Task: estimate the HSE06 result for TiNbCo2NiAl in C2/m, monoclinic.
Answer: enthalpy of formation -0.1 eV per atom

Task: estimate the PBEsol result for Rb3ClBr2 in P-3m1, trigonal (same cell size and shape as Cs3ClBr2) (remark: without LO-TO splitting).
Answer: highest optical phonon frequency at Γ 110 cm⁻¹

Task: estimate the PBEsol+D3(BJ) result for Mg3HgS4 in P-43m (at 3 GPa).
Answer: volume per atom 22 Å³ per atom

Task: estimate the PBEsol result for HfVAl6 in P4/mmm, tetragonal.
Answer: lowest ω_opt(Γ) (< 0 if imaginary) 135.7 cm⁻¹, phonon-limited basal-plane resistivity at 300 K 17.78 micro-ohm cm, c-axis ρe-ph at 300 K 26.70 micro-ohm cm, electron-phonon coupling parameter 0.115 and electron mean free path (EMFP) at 300 K 15.05 nm

Q: What does evGW@r2SCAN give for Hg2Mg4SeTe5 in P3m1, trigonal?
A: The calculated lowest direct bandgap is 0.871 eV.

Q: What does LDA give for AlB4P3As2 in R3m, rhombohedral?
A: The enthalpy of formation is -0.2 eV per atom.

Q: What does SOGGA give for Cu2O in Pn-3m (+3% shear strain between [110] and [001]) (remark: without LO-TO splitting)?
A: The highest optical phonon frequency at Γ is 665 cm⁻¹.
Experimentally, unstrained Cu2O (cuprite, Pn-3m) has a highest zone-centre phonon of 605 cm⁻¹ (single crystal, infrared reflectance with Kramers-Kronig transformation).

Task: estimate the HSE06 result for LiAu2Si in Fm-3m, cubic.
Answer: stiffness matrix element C44 52.43 GPa and νH 0.359

Q: What does HISS give for FrRbAg2Te2 in P-3m1, trigonal (at a pressure of 1.5 GPa)?
A: The volume per atom is 35 Å³ per atom.

Q: What does r2SCAN give for TiZn2Sn in P4/mmm, tetragonal?
A: The enthalpy of formation is -0.2 eV per atom.

Q: What does r2SCAN+D3(BJ) give for α-CO in P213 (at 1.5 GPa)?
A: The volume per atom is 17 Å³ per atom.

Q: What does GLLB-SC give for cubic BaF2 in Fm-3m, cubic ((110) biaxial strain, ε∥ = +1.6%, ε⊥ = 0)?
A: The calculated energy band gap is 12.5 eV.
In the lab, unstrained BaF2 (Fm-3m) shows a band gap of 10.5 eV.